DFT results

tetragonal TiHfO4 (I-4m2) was studied in PET-OMat-S (machine-learned potential), where its V/N equals 12.9 A^3/atom. rock salt EuO (+1% uniaxial deformation along [111], cell otherwise fixed) was studied in LAK (remark: doubtful), where its electronic DOS in a window of about ±0.2 eV centered on the Fermi energy equals 0.414 states/eV per atom and its spin polarisation in the vicinity of the Fermi level equals 90.86 %. An atomically thin sheet of TeMoO6 (ε_biax = +4.5% in plane) was studied in PBE (remark: doubtful), where its workfunction equals 8.34 eV. monoclinic VTiO4 (P2_1/c) ((001) plane strained biaxially by -1.5%) was studied in LDA, where its magnetic moment per atom equals 0.17 μB per atom. tetragonal MgCs3Br5 (I4/mcm) was studied in r2SCAN (remark: doubtful), where its directionally averaged hole effective mass (harmonic mean) equals 2.725 m₀. monoclinic AuCoAs4 (C2/m) was studied in rev-vdW-DF2, where its electronic DOS in a window of about ±0.2 eV centered on the Fermi energy equals 0.532 states/eV per atom. monoclinic Ir2TiHfSi4 (Pm) (under an applied pressure of 4.5 GPa) was studied in r2SCAN, where its electronic DOS in a window of about ±0.2 eV centered on the Fermi energy equals 0.487 states/eV per atom. trigonal Ga6NP3Sb2 (P3m1) was studied in MACE-MPA-0 (machine-learned potential), where its VRH shear modulus G equals 19.70 GPa, its polycrystalline Young's modulus (Hill) equals 53.50 GPa, its second-order elastic constant C11 equals 79.34 GPa, its second-order elastic constant C12 equals 56.49 GPa, its second-order elastic constant C13 equals 42.72 GPa and its second-order elastic constant C33 equals 128.7 GPa. Within PBEsol, rhombohedral Si5C4Sn (R3m) is found to have a unit-cell edge length a of 3.349 Å, a unit cell dimension c of 42.76 Å, a crystallographic density Dx of 3.684 g/cm^3, an average nearest-neighbour interatomic distance of 1.911 Å, a distance from tin to the closest atom in its first coordination shell of 2.128 Å and a distance from Sn to its farthest first-shell neighbor of 2.128 Å. In experiments on NiFe (alloy, Fm-3m), the saturation moment per atom is 1.64 μB (magnetic induction). NiFe (Pm-3m) was studied in r2SCAN, where its magnetic moment per atom equals 1.92 μB per atom. Within WC, tetragonal CuF (I4/mmm) is found to have a magnetic moment per atom of 0.00 μB per atom. Within PBEsol, HfSi3CGe3 (Pmm2) (-3% biaxial strain in the (100) plane) is found to have a unit-cell edge length a of 3.965 Å, a b of 6.959 Å, a unit cell dimension c of 5.394 Å, a crystallographic density Dx of 5.497 g/cm^3, an average nearest-neighbour interatomic distance of 2.157 Å and a distance from hafnium to the closest atom in its first coordination shell of 2.166 Å.